Simulation summary

R8 Si in R-3 by SCC-DFTB (tight binding) → calculated max. energy gap near EF 0.664 eV, calculated occupied-unoccupied gap 0.664 eV [experimental value: Si (phase not stated): band gap 1.12 eV (indirect, intrinsic)]
SiGe2N4 in Imma by PET-OMat-S+D3(BJ) (machine-learned potential) → ΔHf -0.50 eV per atom
B2 ZrRu, (110) slab, film thickness 6.9 Å by PBE (remark: doubtful: it includes the strain energy of another functional's geometry) → surface energy γ 2.11 J/m^2
HfNF in Pmn2_1, (100) slab, film thickness 6.6 Å by optB88-vdW → conduction band minimum below the vacuum level 2.79 eV
LiSi2N3 in Cmc2_1 by PBEsol → calculated band gap 5.00 eV [experimental value: band gap 6.4 eV (powder)]
1T-CrTe2, sheet, 2L by rev-vdW-DF2 → work function 5.25 eV
TiNbN2 in P3m1, (11-20) slab, film thickness 9.6 Å by r2SCAN → work function 3.47 eV
TiZrPbSnO6 in R3m by MACE-MPA-0 (machine-learned potential) (remark: doubtful: the cell and its end members may not have kept one structure) → ΔH_mix relative to Pb2ZrTiO6 (R3m) and Sn2ZrTiO6 (R3m) -0.675 meV atom⁻¹
Al5As2PSb2 in C2 by PBE → mass density 3.659 g/cm³, ⟨dNN⟩ 2.485 Å, lattice parameter along the a axis 13.10 Å, length of lattice vector b 5.882 Å, c-axis length 9.275 Å, conventional unit cell angle β 134.8 degrees
ordered Ga1.5Al0.5O3 in R3, Ge substitutional on Ga (GeGa) (site 3 of 3), 1 in every 12 substituted by PBEsol → lattice parameter along the a axis 4.969 Å, c-axis length 13.39 Å, ⟨d⟩ from the doped site to its 6 NNs 2.012 Å, ΔV_atom/V_atom 1.265 %
SiC in C2/m, (100) slab, film thickness 19.9 Å by PBEsol → IP 4.05 eV [experimental value: SiC (phase not stated): ionisation energy 6.46 eV (p-type; sum of electron affinity and band gap)]
MoSSe in P-3m1, sheet, 1 layer by LDA (remark: doubtful: it includes the strain energy of another functional's geometry) → ΔHf -0.86 eV per atom